Simulation summary

compound & space group & case & observed & functional & remark & result \\
\hline
HfO$_2$ & No. 137 & - & HfO2 (tetragonal, P42/nmc): density = 10.01 g/cm³ & PBE & - & lattice constant a 3.605 Å; lattice constant c 5.229 Å; density 10.29 g/cm³ \\
chalcopyrite ZnGeAs$_2$ & - & (110) surface, 6.1 Å film & bulk ZnGeAs2 (chalcopyrite, I-42d): band gap = 1.16 eV & optB86b-vdW & - & computed band gap 0.2 eV \\
YScTaNbO8 & P2 & - & - & TPSS & - & formation energy -3.1 eV/atom \\
PdAuSn8 & - & (010) film, about 12 Å thick (on the ordered crystal's own axes), with Bi for the outermost Sn & - & PBE & doubtful & density of states within about 0.2 eV of the Fermi level 0.600 states/eV per atom \\
ordered Bi$_2$S$_{1.5}$Te$_{1.5}$ & No. 2 & neutral S-on-Te antisite defect (S$_{Te}$) (3-fold site), 30-atom cell & undoped Bi2S1.5Te1.5 (alloy, R-3m): band gap = 0.2 eV (ARPES at 10-80 K) & HSE06 & - & computed widest gap near the Fermi level 0.727 eV; computed gap between filled and empty levels 0.727 eV \\
ordered Hf$_{0.75}$Zr$_{0.25}$Se$_2$ & No. 164 & neutral Hf vacancy (V$_{Hf}$) (site 1 of 2), 36-atom cell, from the pure elements & - & MACE-MPA-0 (machine-learned potential) & doubtful: it includes the strain energy of another functional's geometry & formation energy 7.0 eV \\
rock-salt ScN & No. 225 & (001) surface, 4.5 Å film & - & MACE-MPA-0 (machine-learned potential) & - & surface energy 1.1 J/m2 \\
LuSc$_2$N$_3$ & No. 164 & - & - & PBEsol & - & density of states within about 0.4 eV of the Fermi level 0.038 states/eV per atom; shear modulus (Hill average) 160.2 GPa; Young's modulus (Hill average) 379.5 GPa; elastic constant C11 413.8 GPa; elastic constant C12 94.91 GPa; elastic constant C13 92.74 GPa \\
K$_2$NaInP$_2$ & No. 15 & Pb replacing In (Pb$_{In}$), 1 in 4 & - & PBE & - & lattice constant a 9.493 Å; lattice constant b 15.11 Å; lattice constant c 6.698 Å; mean distance from the doped site to its 4 nearest neighbours 2.799 Å; change in volume per atom 1.989 % \\
stishovite (SiO2) & P42/mnm & neutral Si vacancy, 24-atom cell & - & PBEsol+D3(BJ) & doubtful: the moment doesn't fit the electron count, so bands are partly filled on this k-mesh & net spin moment of the cell 3.104 μB; largest spin moment on one atom 0.508 μB \\
Na3SbO4 & P2/c & N substituting for O (5-fold site), 6.25% N & - & r2SCAN & doubtful & largest spin moment on one atom 0.595 μB \\
MgCd$_2$Hg$_3$S$_6$ & No. 8 & - & - & HSE06@PBE & - & computed band gap 1.3 eV \\
ordered NbW$_{0.5}$Mo$_{0.5}$S$_4$ & No. 187 & Sb replacing S (Sb$_{S}$) (site 1 of 4), 1 in 24 & - & rev-vdW-DF2 & - & density of states within about 0.4 eV of the Fermi level 0.381 states/eV per atom \\
ordered NbSe$_{1.75}$Te$_{0.25}$ & No. 156 & Sc replacing Nb (Sc$_{Nb}$) (site 4 of 4), 1 in 12 & - & PBE & doubtful: it includes the strain energy of another functional's geometry & substitution energy -0.7 eV \\
InGa2AsSb2 & P3m1 & Se substituting for Sb (next to 1 Ga and 3 In), 1 in 8 & - & BLYP & - & density of states within about 0.4 eV of the Fermi level 0.110 states/eV per atom \\
GaAlNP & No. 156 & (11$\bar{2}$0) surface, 3.5 Å film & - & PBEsol & - & ionization energy 5.6 eV \\
GaAl$_2$P$_3$ & No. 119 & (100) surface, 3.9 Å film & - & PBE+D3 & - & computed band gap 2.2 eV \\
GeBiSbSe$_4$ & - & two-dimensional crystal & - & r2SCAN & doubtful & electron affinity 4.7 eV \\
ordered Sn$_{0.2}$Si$_{0.8}$C & No. 160 & neutral C vacancy (V$_{C}$) (site 2 of 5), 40-atom cell & - & PBEsol & doubtful: the moment doesn't fit the electron count, so bands are partly filled on this k-mesh & net spin moment of the cell 1.127 μB; largest spin moment on one atom 0.174 μB \\
ordered MgSnSi$_{0.5}$Ge$_{0.5}$O$_5$ & No. 8 & - & - & PBE & doubtful & hole mass (harmonic mean over directions) 2.988 m_e \\
SnSi5C6 & P3m1 & B substituting for C (site 2 of 6), 1 in 24 & - & PBEsol & - & substitution energy 1.7 eV \\
Mg2ZnO3 & P-3m1 & Ga substituting for Zn, 1 in 4 & - & r2SCAN & doubtful & net spin moment of the cell 0.125 μB; largest spin moment on one atom 0.052 μB \\
NbSiAs & P4/nmm & In substituting for Si, 1 in 8 & - & r2SCAN & - & substitution energy 2.0 eV \\
HfNi$_2$Si$_2$ & No. 139 & (100) surface, 5.6 Å film & - & PBEsol & - & density of states within about 0.2 eV of the Fermi level 0.749 states/eV per atom \\